First-principles data

Within HSE06@PBE, the (010) surface plane of ordered Ge₀.₂₅Si₀.₇₅ in Pmn2₁ (7.8 Å thick hydrogen-passivated film) is found to have a calculated energy gap of 1.8 eV.
Sn2GeSi3N8 in Pm was studied in DFT-PBE, where its calculated energy gap equals 1.8 eV.
In experiments on bulk PbTe (rock salt, Fm-3m), the band gap is 0.19 eV (4 K, earlier experiment). Within WC, the (001) surface plane of B1 PbTe (slab thickness = 19.3 Å) is found to have a calculated energy gap of 0.8 eV.
KRbSn₂O₃ in R-3m was studied in GW (G0W0@PBE), where its calculated energy gap equals 2.0 eV.